Computed values

Within r2SCAN meta-GGA, orthorhombic Ag2Sn [Cmcm] is found to have an atomic volume of 19.8 Å³/atom.
hexagonal TcRh3 [P6_3/mmc] was studied in DFT (PBEsol), where its atomic volume equals 13.6 Å³/atom.
Within r²SCAN+rVV10, monoclinic LiVO3 [C2/m] is found to have an atomic volume of 11.4 Å³/atom.
Within r2SCAN meta-GGA, orthorhombic LiVAs [Pnma] is found to have an atomic volume of 14.8 Å³/atom.
Ba3Th3Sb2As4 [P-3m1] was studied in r²SCAN+rVV10, where its atomic volume equals 33.5 Å³/atom.
monoclinic CaLu2Se4 [P2/m] was studied in r²SCAN+rVV10, where its atomic volume equals 26.7 Å³/atom.
Within optB86b-vdW, rhombohedral CsNa2Ag3P2 [R-3m] is found to have an atomic volume of 24.3 Å³/atom.
monoclinic SrGaAlO4 [P2_1] was studied in r2SCAN meta-GGA, where its atomic volume equals 14.1 Å³/atom.
Within r2SCAN meta-GGA, rhombohedral CsTl4Pb3 [R-3m] is found to have an atomic volume of 36.4 Å³/atom.
Within r2SCAN meta-GGA, orthorhombic PaNpCo2 [P222_1] is found to have an atomic volume of 16.5 Å³/atom.
As measured, AlPS4 (P222) has a volume of 23.99 Å³/atom (diffraction). AlPS4 [P-42c] was studied in r2SCAN meta-GGA, where its atomic volume equals 21.9 Å³/atom.
LiAgO [Cmme] was studied in r2SCAN meta-GGA, where its atomic volume equals 12.2 Å³/atom.